DFT results

r2SCAN+rVV10 run on Bi2YNa3 (Pmn2_1, orthorhombic) finished: total magnetic moment per atom = 0.0 μB per atom
DFT-r2SCAN run on CaCs2SiO4 (P2_1/m, monoclinic) finished: atomic volume = 19 Å3/atom
DD-r2SCANH with spin-orbit coupling run on Cd2LaSbO6 (P4_2/n, tetragonal) finished: theoretical band gap = 3.9 eV
DFT-r2SCAN run on Yb2AlGe2 (P4/mbm) finished: formation energy = -0.7 eV atom⁻¹
PBEsol, quasi-harmonic to first order run on Sn7Ru3 (Im-3m, cubic) finished: average linear thermal expansion coefficient at 300 K (PBEsol) = 9.7 10⁻⁶/K, mean linear CTE (300–1000 K, PBEsol) = 10.0 10⁻⁶/K, average Grüneisen parameter at 300 K (PBEsol) = 1.79, thermal pressure coefficient αK_T at 300 K (PBEsol) = 3.52 MPa/K
r2SCAN+rVV10 run on CaAuIn2 (Cmcm) finished: theoretical band gap = 0.0 eV [experiment: band gap = 0 eV (metallic, no gap)]
r2SCAN+U run on MoCoSr2O6 (P-1, triclinic) finished: formation energy = -2.5 eV atom⁻¹ [experiment: MoCoSr2O6 (I4/m): formation enthalpy = -2423 kJ/mol, or -2.511 eV/atom (powder, 298.15 K, drop solution calorimetry)]
DFT-r2SCAN run on GaCsH3 (C2/m, monoclinic) finished: D_calc = 2.98 g cm⁻³, decomposition energy ΔEd (compound minus competing phases) = 8 meV per atom, cohesive energy (E_coh) = 2.39 eV atom⁻¹
DFT-r2SCAN run on AlTh2LiSi2 (P-6m2, hexagonal) finished: D_calc = 7.16 g cm⁻³, decomposition energy ΔEd (compound minus competing phases) = 22 meV per atom, cohesive energy (E_coh) = 4.99 eV atom⁻¹, total density of states (TDOS) at EF = 0.27 per eV per atom
PBEsol, harmonic run on SnTa2 (Pnma, orthorhombic), element: Sn finished: lowest non-acoustic phonon frequency at Γ using the PBEsol functional (negative values denote imaginary modes) = 72 cm⁻¹, PBEsol wavenumber of the highest mode at q = 0 with no LO-TO correction = 205 cm⁻¹, minimum phonon wavenumber over wave vectors that double the unit cell (DFT-PBEsol, negative when imaginary) = 38 cm⁻¹, most negative imaginary-mode wavenumber calculated with the PBEsol functional (0 if none) = 0 cm⁻¹, upper edge of the PBEsol phonon spectrum = 210 cm⁻¹, average phonon frequency (PBEsol) = 137 cm⁻¹
DFT-HSE06 run on Hg2SCN (P-1) finished: theoretical band gap = 1.1 eV
full matrix elements in PBEsol, on HSE06's bands run on ZnAg2TeI2 (P3m1, trigonal), carriers: electrons finished: full-matrix-element electron mobility = 510 cm² V⁻¹ s⁻¹
PBEsol, at 300 K with vibrations run on hexagonal antiperovskite BiBa3N finished: mean atomic volume at T = 300 K from the PBEsol functional with lattice vibrations = 33.29 Å3/atom
DFT-r2SCAN run on Pt5CdP (P4/mmm) finished: atomic volume = 16 Å3/atom
DFT-HSE06 run on VAlNaO4F (C2/c, monoclinic) finished: theoretical direct gap Eg^dir = 4.94 eV
r2SCAN+rVV10 run on CuLi4Cl5 (P6_3mc, hexagonal) (remark: or more) finished: hole effective mass in the heaviest direction = 50 m₀
r2SCAN+D4 run on CdSb2S3Br2 (P2_1/m, monoclinic) finished: D_calc = 4.74 g cm⁻³, decomposition energy ΔEd (compound minus competing phases) = 24 meV per atom
DFT-HSE06 run on SnTi2O5 (P2_1/c, monoclinic) finished: theoretical direct gap Eg^dir = 2.97 eV
r2SCAN+rVV10 run on TaOIBr (C2/m, monoclinic) finished: atomic volume = 25 Å3/atom
DFT-r2SCAN run on CaRh6BeSi3 (P-6m2) finished: D_calc = 8.09 g cm⁻³, cohesive energy (E_coh) = 5.56 eV atom⁻¹, total density of states (TDOS) at EF = 0.492 per eV per atom
DFT-HSE06 run on Na2KH3 (C2/m, monoclinic) finished: theoretical band gap = 4.4 eV
phonons alone in PBEsol, at 300 K, with spin-orbit coupling run on TlZr (P4/mmm, tetragonal) finished: resistivity due to phonon scattering at 300 K, calculated with spin-orbit interaction = 16.51 μΩ·cm, electronic mean free path ℓ at T = 300 K with spin–orbit interaction = 8.0 nm
DFT-r2SCAN run on MoTeO6 (Pc, monoclinic) finished: formation energy = -1.5 eV atom⁻¹
r2SCAN, of the electrons alone, at long wavelengths run on GaCsSe3 (P2_1/c, monoclinic) finished: birefringence = 0.226, index of refraction (n) = 2.154
DFT-r2SCAN run on Sn3Y4 (I-43d, cubic) finished: atomic volume = 29 Å3/atom
r2SCAN+rVV10 run on Mg3PbSe4 (Pm-3m, cubic) finished: D_calc = 5.37 g cm⁻³, cohesive energy (E_coh) = 3.57 eV atom⁻¹, total density of states (TDOS) at EF = 0.015 per eV per atom
DFT-r2SCAN run on KI5O12 (C2, monoclinic) finished: static dielectric constant = 20
DFT-r2SCAN run on K2B12H3I9 (R3, rhombohedral) finished: total magnetic moment per atom = 0.0 μB per atom
the Bethe-Salpeter equation (on r2SCAN's bands, from HSE06's gap) run on ZrCs4Te3Se (Pnma, orthorhombic), gap: HSE06 finished: first optically allowed excitonic transition energy (using the HSE06 bandgap) = 2.17 eV
DFT-PBEsol run on rock-salt ScSb (Fm-3m) finished: e-ph-limited resistivity at 300 K, minimised over current direction = 15.21 μΩ·cm, ratio of the resistivity along the least conductive direction to that along the most conductive = 1.00, electron-phonon resistivity at 77 K in the Ziman approximation = 2.08 μΩ·cm, temperature coefficient of the phonon-limited resistivity at 300 K = 0.37 % per K, Drude transport lifetime τtr at T = 300 K = 34.5 fs, DFT-PBEsol intraband plasma frequency = 3.05 eV
DFT-r2SCAN run on KNaPb2O3 (R32) finished: atomic volume = 20 Å3/atom
DFT-r2SCAN run on PdK2Br4 (P4/mmm, tetragonal) finished: conduction-band effective mass = 0.77 m₀